Compound & Space group & Case & Functional & Result & expt. \\
\hline
GaAl$_{3}$N$_{3}$P & P3m1 & Zn-for-Al substitution (site 3 of 3), 16.7% Zn doping & PBE & cell length a 3.274 angstrom; length of lattice vector c 11.17 angstrom; average of the 3 shortest interatomic distances from the doping site 1.968 angstrom; per-atom volume change ΔV/V$_{0}$ 1.046 % & - \\
Fe$_{3}$Al$_{2}$Si$_{3}$ & P$\bar{1}$ & - & PBEsol & cell length a 4.563 angstrom; cell parameter along the b axis 6.267 angstrom; length of lattice vector c 7.389 angstrom & a = 4.618, b = 6.325, c = 7.481 Å (polycrystal, 98% dense, powder XRD, on the paper's own axes) \\
ordered Ba$_{0.5}$Sr$_{0.5}$RuO$_{3}$ & Imm2 & - & PBE & cell length a 5.646 angstrom; cell parameter along the b axis 7.979 angstrom; length of lattice vector c 5.691 angstrom & - \\
TaSnS$_{3}$Se & Pm & - & PBE+D3(BJ) & cell length a 5.764 angstrom; cell parameter along the b axis 3.561 angstrom; length of lattice vector c 6.525 angstrom; crystal density 5.887 g/cm³; average nearest-neighbour interatomic distance 2.494 angstrom; lattice parameter β (conventional cell) 90.41 degrees & - \\
ordered In$_{0.25}$Ga$_{0.75}$Se$_{0.75}$S$_{0.25}$ & P3m1 & Hg-for-In substitution, substitution level 1/4 & PBE+D3(BJ) & cell length a 3.787 angstrom; length of lattice vector c 15.80 angstrom; average of the 4 shortest interatomic distances from the doping site 2.658 angstrom; per-atom volume change ΔV/V$_{0}$ -1.213 % & - \\
ordered AlSe$_{0.5}$S$_{0.5}$ & R3m & Pb-for-Al substitution (next to 1 Al and 3 Se), substitution level 1/14 & PBE+D3(BJ) & cell length a 3.645 angstrom; length of lattice vector c 24.00 angstrom; average of the 4 shortest interatomic distances from the doping site 2.740 angstrom; per-atom volume change ΔV/V$_{0}$ 0.560 % & - \\
As$_{2}$Se$_{3}$ & C2/m & - & PBE+D3(BJ) & cell length a 13.24 angstrom; cell parameter along the b axis 3.749 angstrom; length of lattice vector c 9.278 angstrom; crystal density 5.607 g/cm³; average nearest-neighbour interatomic distance 2.533 angstrom; lattice parameter β (conventional cell) 96.02 degrees & a = 13.37, b = 3.73, c = 9.31 Å (powder, diffraction, on the paper's own axes); As2Se3 (amorphous): density = 4.62 g/cm³ (290 K) \\
LiC$_{6}$ & P6/mmm & - & PBEsol & cell length a 4.310 angstrom; length of lattice vector c 3.649 angstrom; crystal density 2.235 g/cm³; average nearest-neighbour interatomic distance 1.561 angstrom; minimum distance between any two atoms 1.434 angstrom & a = 4.305 Å (X-ray powder diffraction) \\
TiSn$_{3}$S$_{7}$Se & Cm & - & r2SCAN+D3(BJ) & cell length a 12.61 angstrom; cell parameter along the b axis 7.270 angstrom; length of lattice vector c 5.940 angstrom; crystal density 4.313 g/cm³; average nearest-neighbour interatomic distance 2.501 angstrom; lattice parameter β (conventional cell) 90.15 degrees & - \\
alpha-KHF$_{2}$ & I4/mcm & - & PBEsol & cell length a 5.622 angstrom; length of lattice vector c 6.743 angstrom; crystal density 2.434 g/cm³; average nearest-neighbour interatomic distance 1.545 angstrom; mean separation ⟨d⟩ between potassium and its 8 closest neighbors 2.738 angstrom & a = 5.67, c = 6.81 Å (tetragonal), density = 2.37 g/cm³ (tetragonal, 298 K) \\
AlBN$_{2}$ & P3m1 & - & PBEsol & cell length a 2.851 angstrom; length of lattice vector c 4.665 angstrom; crystal density 3.327 g/cm³; average nearest-neighbour interatomic distance 1.641 angstrom; mean separation ⟨d⟩ between aluminum and its 4 closest neighbors 1.823 angstrom & - \\
NbSSe & R3m & P-for-S substitution, 14.3% P doping & PBE+D3(BJ) & cell length a 3.408 angstrom; length of lattice vector c 17.93 angstrom; average of the 3 shortest interatomic distances from the doping site 2.438 angstrom; per-atom volume change ΔV/V$_{0}$ 1.787 % & - \\
3R-CaSi$_{2}$ & R$\bar{3}$m & Sb-for-Si substitution, -1.2% equibiaxial strain parallel to (0001), Sb doping level 6.25% & PBEsol & cell length a 3.764 angstrom; length of lattice vector c 15.91 angstrom; average of the 3 shortest interatomic distances from the doping site 2.589 angstrom; per-atom volume change ΔV/V$_{0}$ 1.053 % & - \\
R-Nb$_{2}$O$_{5}$ & - & - & PBEsol & cell length a 12.87 angstrom; cell parameter along the b axis 3.818 angstrom; length of lattice vector c 3.949 angstrom; crystal density 4.548 g/cm³; average nearest-neighbour interatomic distance 1.861 angstrom; lattice parameter β (conventional cell) 90.65 degrees & Nb2O5 (phase not stated): density = 4.6 g/cm³ (given as specific gravity) \\
Hg$_{6}$STe$_{5}$ & P3m1 & - & PBEsol & cell length a 4.538 angstrom; length of lattice vector c 22.22 angstrom & - \\
ordered Cd$_{0.5}$Zn$_{0.5}$O & Cm & - & r2SCAN & cell length a 12.40 angstrom; cell parameter along the b axis 3.406 angstrom; length of lattice vector c 6.002 angstrom; crystal density 6.222 g/cm³; average nearest-neighbour interatomic distance 2.029 angstrom; lattice parameter β (conventional cell) 118.0 degrees & - \\